Fe$_{14}$CoPt in #139 | GGA-PBEsol | ΔH$_{f}$ 0.0 eV atom⁻¹
Pb$_{4}$MgSeTe$_{4}$ in #139 | r²SCAN | ΔH$_{f}$ -0.6 eV atom⁻¹
CuCr$_{2}$S$_{4}$ in #10 | PET-OMat-S (machine-learned potential) | ΔH$_{f}$ -0.5 eV atom⁻¹
Pd$_{5}$AuBi in #123 | PET-MAD-S 1.6 (machine-learned potential) | ΔH$_{f}$ -0.1 eV atom⁻¹
Ca$_{2}$LuPt$_{7}$P$_{3}$ in #119 | vdW-DF-cx (remark: doubtful: it includes the strain energy of another functional's geometry) | ΔH$_{f}$ -1.1 eV atom⁻¹
SrReTeO$_{6}$ in #149 | HSE06 | ΔH$_{f}$ -1.6 eV atom⁻¹
Cs2SiAsP in Ima2 | GGA-PBEsol | ΔH$_{f}$ -0.5 eV atom⁻¹
Pt$_{2}$GaS$_{3}$ in #8 | HSE06 (remark: doubtful: it includes the strain energy of another functional's geometry) | ΔH$_{f}$ -0.4 eV atom⁻¹
Al$_{3}$Ga$_{3}$Sb$_{4}$As$_{2}$ in #156 | LDA (remark: doubtful: it includes the strain energy of another functional's geometry) | ΔH$_{f}$ -0.2 eV atom⁻¹
Ag$_{8}$Cu in #164 | SevenNet-l3i5 (machine-learned potential) | ΔH$_{f}$ 0.0 eV atom⁻¹
ZnNi$_{2}$Br$_{6}$ in #162 | SCAN (remark: doubtful: it includes the strain energy of another functional's geometry) | ΔH$_{f}$ -0.9 eV atom⁻¹
TiNb$_{2}$NiCu$_{6}$ in #99 | r²SCAN | ΔH$_{f}$ 0.0 eV atom⁻¹
V$_{3}$InN in #221 | PET-OMAD-S (machine-learned potential) | ΔH$_{f}$ -0.6 eV atom⁻¹
Al$_{4}$CO$_{4}$ in #36 | SevenNet-l3i5 (machine-learned potential) | ΔH$_{f}$ -2.3 eV atom⁻¹ [observed: formation enthalpy -2303 kJ/mol (powder, 298.15 K, vapour pressure measurements)]
Tl$_{4}$HClBr$_{2}$ in #10 | vdW-DF-C09 | ΔH$_{f}$ -0.7 eV atom⁻¹
Cs$_{2}$SiS$_{3}$ in #12 | r²SCAN | ΔH$_{f}$ -1.3 eV atom⁻¹